Simulation summary

In experiments on CdMoTeO6 (P-421m), a = 5.286, c = 9.066 Å (293 K, diffraction). revTPSS gives CdMoTeO6 (cadmium telluromolybdate) in P-42_1m, No. 113 a unit-cell edge length a of 5.297 Å and a unit-cell parameter c of 9.101 Å. In the lab, Sr4V2O4(Se2O5)(SeO3)4 (Fdd2) shows a = 12.158, b = 25.161, c = 12.859 Å (296 K, diffraction, on the paper's own axes). r2SCAN+rVV10 predicts that Sr4V2O4(Se2O5)(SeO3)4 in Fdd2 has a unit-cell edge length a of 12.113 Å, a b lattice parameter of 24.889 Å and a unit-cell parameter c of 12.683 Å. As measured, Bi2MnTe4 (R-3m) has a = 4.314, c = 40.741 Å. r2SCAN+rVV10 gives Bi2MnTe4 in R-3m a unit-cell edge length a of 4.311 Å and a unit-cell parameter c of 41.716 Å. In the lab, PbWO4 (I41/a) shows a = 5.44, c = 12.01 Å (tetragonal). HSE06+D3 predicts that stolzite (lead tungstate) (remark: D3 may have made this false) has a unit-cell edge length a of 5.444 Å and a unit-cell parameter c of 11.921 Å. Experimentally, KYbSiS4 (P21) has a = 6.316, b = 6.557, c = 8.571 Å (single crystal, 298 K, single-crystal X-ray diffraction, on the paper's own axes). PBE+D3 gives KYbSiS4 in P2_1, No. 4 a unit-cell edge length a of 6.361 Å, a b lattice parameter of 6.428 Å, a unit-cell parameter c of 8.526 Å and a lattice angle β of 108.45 °. When ScAg2 (I4/mmm) is measured, a = 3.519, c = 8.992 Å (MoSi2 type). HSE06 hybrid DFT predicts that ScAg2 in I4/mmm, No. 139 has a unit-cell edge length a of 3.561 Å and a unit-cell parameter c of 8.929 Å. Experimentally, BaGe2 (I41/amd) has a = 4.769, c = 14.737 Å (diffraction). revPBE+D3 predicts that ThSi2-type barium digermanide in I4_1/amd, No. 141 has a unit-cell edge length a of 4.729 Å and a unit-cell parameter c of 14.652 Å. B3LYP gives beta-magnesium molybdate in C2/m, No. 12 a unit-cell edge length a of 10.367 Å, a b lattice parameter of 9.383 Å, a unit-cell parameter c of 7.061 Å and a lattice angle β of 106.45 °. Experimentally, LiAlSi2O6 (C2/c) has a = 5.22, b = 8.395, c = 9.099 Å (monoclinic pyroxene (alpha-spodumene), single crystal, 294 K, I2/a setting, single-crystal X-ray diffraction, on the paper's own axes). r2SCAN0 predicts that α-spodumene (LiAlSi2O6) has a unit-cell edge length a of 9.439 Å, a b lattice parameter of 8.336 Å, a unit-cell parameter c of 5.192 Å and a lattice angle β of 110.42 °. BLYP predicts that K2PdSe10 in Pbam, No. 55 (remark: it relaxed far from the starting structure) has a unit-cell edge length a of 10.323 Å, a b lattice parameter of 17.399 Å and a unit-cell parameter c of 11.806 Å. As measured, Cs2NaBiCl6 (Fm-3m) has a = 10.839 Å (cubic double perovskite, single crystal, 300 K, X-ray diffraction). RPBE predicts that Cs2NaBiCl6 (cesium sodium bismuth chloride) in Fm-3m, No. 225 has a unit-cell edge length a of 11.389 Å. As measured, CsSCN (Pnma) has a = 7.978, b = 6.332, c = 8.332 Å (diffraction, on the paper's own axes). rev-vdW-DF2 gives CsSCN (cesium thiocyanate) in Pnma, No. 62 a unit-cell edge length a of 7.956 Å, a b lattice parameter of 6.219 Å and a unit-cell parameter c of 8.331 Å.